Computed values

- In2PtSe4 (C2/m): HSE06 calculated electronic band gap 1.58 eV
- NiLiB (P2_1/c): r2SCAN calculated electronic band gap 0.00 eV
- RuCoTa2 (Fm-3m): r2SCAN calculated electronic band gap 0.00 eV
- MgPb2F6 (Fmm2): G0W0 with spin-orbit coupling calculated electronic band gap 7.14 eV
- RbAs (P2_1/c), start: r²SCAN: GW (G0W0 from r2SCAN) calculated electronic band gap 1.69 eV
- LiBO2 (P21/c): HSE06 calculated electronic band gap 7.13 eV; vs lab value: optical gap 7.56 eV (vacuum-UV transmission cutoff)
- Zr(OH)2S (P4mm): HSE06 calculated electronic band gap 3.10 eV
- GdC4 (Immm): r2SCAN calculated electronic band gap 0.00 eV
- SnPbO3 (P6_322): HSE06 calculated electronic band gap 4.17 eV; vs lab value: SnPbO3 (Fd-3m): band gap 2.8 eV (powder, UV-vis diffuse reflectance)
- NbOCl2 (P2/c): HSE06 calculated electronic band gap 1.87 eV
- rhombohedral BiFeO3 (R3c): HSE06+D3 calculated electronic band gap 3.44 eV
- BeMg2Se3 (Cmc2_1): DD-r2SCANH with spin-orbit coupling calculated electronic band gap 4.69 eV
- Pb2ZrTiO6 (I4mm): r2SCAN+rVV10 calculated electronic band gap 2.59 eV
- TiMgLa2O6 (I4/m): HSE06 calculated electronic band gap 4.92 eV
- Cs2PdTeO5 (Pm): PBE calculated electronic band gap 1.84 eV
- SrO2C2N2 (Fdd2): HSE06 calculated electronic band gap 6.43 eV